SnO, nanosheet
functional: r2SCAN meta-GGA
ionization potential (IP): 5.7 eV

CuGaO2 [P3m1]
functional: r2SCAN+D4
remark: doubtful: it includes the strain energy of another functional's geometry
ΔHf: -1.2 eV atom⁻¹

tetragonal Sr2AsH [No. 123], under biaxial strain of -3% in the (001) plane, other dimensions fixed
functional: DFT-LDA
remark: doubtful
D(E) averaged from about 0.2 eV below to about 0.2 eV above EF: 0.029 states/eV per atom

hexagonal CuO [No. 186]
functional: LDA+U
remark: doubtful: it includes the strain energy of another functional's geometry
energy difference ΔE with respect to the P4/nmm phase: 50.01 meV/atom

Sr2WMoO6 [Fm-3m]
functional: HSE06 hybrid DFT
magnetic moment: 0.2 μB per atom

tetragonal Ni3Ru3ZrSc [No. 115], P = 7.5 GPa
functional: DFT-LDA
D(E) averaged from about 0.2 eV below to about 0.2 eV above EF: 0.944 states/eV per atom

trigonal WNb2TaC2 [No. 156], -3% isotropic strain within the (0001) plane
functional: GGA-PBE
cell volume per atom: 13 Å³ per atom

trigonal Al2Ta3HfC2 [No. 156]
functional: DFT-LDA
D(E) averaged from about 0.2 eV below to about 0.2 eV above EF: 0.327 states/eV per atom

monoclinic ZrHf3S7Se [No. 8], +2.4% [010] uniaxial strain, lateral dimensions fixed
functional: PBE+D3(BJ)
average nearest-neighbor distance: 2.548 angstrom
minimum first-shell coordination distance d_min of Zr: 2.545 angstrom
longest Zr–neighbour distance in the first coordination sphere: 2.696 angstrom

Cr2F3Cl3, sheet, +2.4% uniaxial strain in its plane, at right angles to a shortest lattice vector
functional: HSE03
remark: doubtful
ionization potential (IP): 8.0 eV

rhombohedral ZnGeN2 [No. 160], uniaxially strained by +2% along [0001]
functional: PET-OMAD-S+D3(BJ) (machine-learned potential)
lowest zone-centre optic mode frequency (negative when imaginary): 111.7 cm-1

trigonal TaSiC2 [No. 156]
functional: SevenNet-l3i5 (machine-learned potential)
lowest zone-centre optic mode frequency (negative when imaginary): 58.71 cm-1

calcite-type GaBO3 [R-3c], +2.4% biaxial strain in the (0001) plane, other dimensions held
functional: r2SCAN meta-GGA
average nearest-neighbor distance: 1.520 angstrom
minimum first-shell coordination distance d_min of Ga: 2.037 angstrom
longest Ga–neighbour distance in the first coordination sphere: 2.037 angstrom

Ni2GeSi [P21/m]
functional: MACE-MPA-0 (machine-learned potential)
lowest zone-centre optic mode frequency (negative when imaginary): 121.8 cm-1

SnS2, sheet, +4% uniaxial strain along a shortest lattice vector, other dimensions held
functional: r2SCAN+D3(BJ)
electron affinity: 5.4 eV

rhombohedral Al2PAs [No. 160]
functional: PBE+D4
elastic stiffness constant C13: 40.74 GPa
elastic stiffness constant C33: 159.2 GPa
elastic stiffness constant C44: 39.52 GPa
Poisson's ratio (Voigt–Reuss–Hill average): 0.264
Vickers hardness (empirical model): 6.788 GPa
vL (polycrystal): 6.742 km/s

trigonal Pb2SnSi3Ge6 [No. 157], -1.6% isotropic strain within the (0001) plane
functional: r2SCAN meta-GGA
lattice constant a: 7.076 angstrom
c lattice constant: 6.941 angstrom
volumetric mass density: 5.811 g cm⁻³
average nearest-neighbor distance: 2.499 angstrom
minimum first-shell coordination distance d_min of Pb: 2.627 angstrom
longest Pb–neighbour distance in the first coordination sphere: 2.671 angstrom

orthorhombic Al8NbTa2Ti [No. 44]
functional: PET-OMAD-S (machine-learned potential)
cell volume per atom: 16 Å³ per atom

tetragonal NaCsTe [No. 129]
functional: GGA-PBE
calculated lowest direct band-gap energy E_dir: 2.050 eV

trigonal Al6N3AsP2 [No. 157]
functional: PET-OMat-S (machine-learned potential)
cell volume per atom: 16 Å³ per atom

Ba2FeTaO6 [P4/mmm]
functional: HSE06 hybrid DFT
remark: not the ground state
max. atomic spin moment ms: 4.237 μB

rhombohedral V3IrO6 [No. 160], -3% isotropic strain within the (0001) plane
functional: GGA-PBE
D(E) averaged from about 0.2 eV below to about 0.2 eV above EF: 0.572 states/eV per atom
strain energy: 18.03 meV/atom
avg. in-plane stress (+ = tension): -4.205 GPa

cubic HfZrPb2O6 [No. 225]
functional: MACE-MPA-0 (machine-learned potential)
cell volume per atom: 15 Å³ per atom

O3-NaRhO2 [R-3m], +3% biaxial strain in the (0001) plane
functional: HSE06@PBE
calculated band-gap energy: 2.7 eV
experiment: unstrained NaRhO2 (R-3m): band gap 1.8 eV (298 K, UV-vis diffuse reflectance)